According to WC, LaAuGa2Al4 (space group P4/mmm) has a density of states within about 0.2 eV of the Fermi level of 0.245 states/eV per atom.

According to DFT (r2SCAN), MnAu (space group P4/mmm) has a magnetic moment of 0.00 μB per atom.

According to DFT (r2SCAN), Mg6ZnO7 (space group I4/mmm) ((110)-plane biaxial strain: +2.4%, cell clamped out of plane) has an energy relative to the unstrained cell of 12.21 meV/atom and a mean in-plane stress, positive in tension of 8.538 GPa.

At the DFT (PBEsol) level, Y2PdRh (space group P4/mmm) shows a volume of 20.1 Å³ per atom.

At the hybrid DFT (HSE06) level, HfNb2O4 (space group I4_1/amd) (same cell size and shape as HfV2O4) shows a theoretical band gap of 0.00 eV.

At the DFT (PBEsol) level, Ba2Zn2Al (space group Immm) shows a lowest optical phonon at the zone centre (negative if imaginary) of 55.11 cm⁻¹.

According to DFT (r2SCAN), BAlAs2 (space group Pmm2) ((001)-plane biaxial strain: +3%, cell clamped out of plane) (remark: without LO-TO splitting) has a highest zone-center phonon of 594 cm⁻¹.

According to PET-OMat-S (machine-learned potential), V2CSb (space group P6_3/mmc) (remark: without LO-TO splitting) has a highest zone-center phonon of 622 cm⁻¹.

According to B3LYP, LiAlS2 (space group I-42d) has a theoretical band gap of 5.20 eV.

In experiments on unstrained BaC2 (I4/mmm), the highest zone-centre phonon is 1831 cm⁻¹ (powder, Raman). At the hybrid DFT (HSE06) level, BaC2 (space group C2/m) (on the lattice of CaC2) (remark: doubtful: a control may not isolate what it is meant to, or may not be quite as described; without LO-TO splitting) shows a highest zone-center phonon of 2032 cm⁻¹.

At the EAM (force field) level, Ti2WNi (space group P4/mmm) shows a lowest optical phonon at the zone centre (negative if imaginary) of 137.4 cm⁻¹.

According to MACE-MPA-0 (machine-learned potential), InAlBAs3 (space group P3m1) has a formation energy of 0.05 eV per atom.

According to DFT (r2SCAN), Ba2SrMg (space group F-43m) (remark: doubtful) has a density of states within about 0.2 eV of the Fermi level of 0.948 states/eV per atom and a mean Fermi velocity of 2.522 10⁵ m/s.

At the PBEsol+D3(BJ) level, InSbSe3 (space group Cmc2_1) (remark: doubtful: it includes the strain energy of another functional's geometry) shows a formation energy of -0.34 eV per atom.

At the TM level, ScGeSb (space group P4/nmm) shows a formation energy of -0.62 eV per atom.

According to DFT (r2SCAN), Ti3MoCuNi (space group I4/mmm) has a density of 6.915 g/cm³, a mean distance to the nearest neighbour of 2.632 Å, a lattice constant a of 4.427 Å, a lattice constant c of 17.73 Å, a mean distance from Cu to its 14 nearest neighbours of 2.827 Å and a mean distance from Ni to its 14 nearest neighbours of 2.835 Å.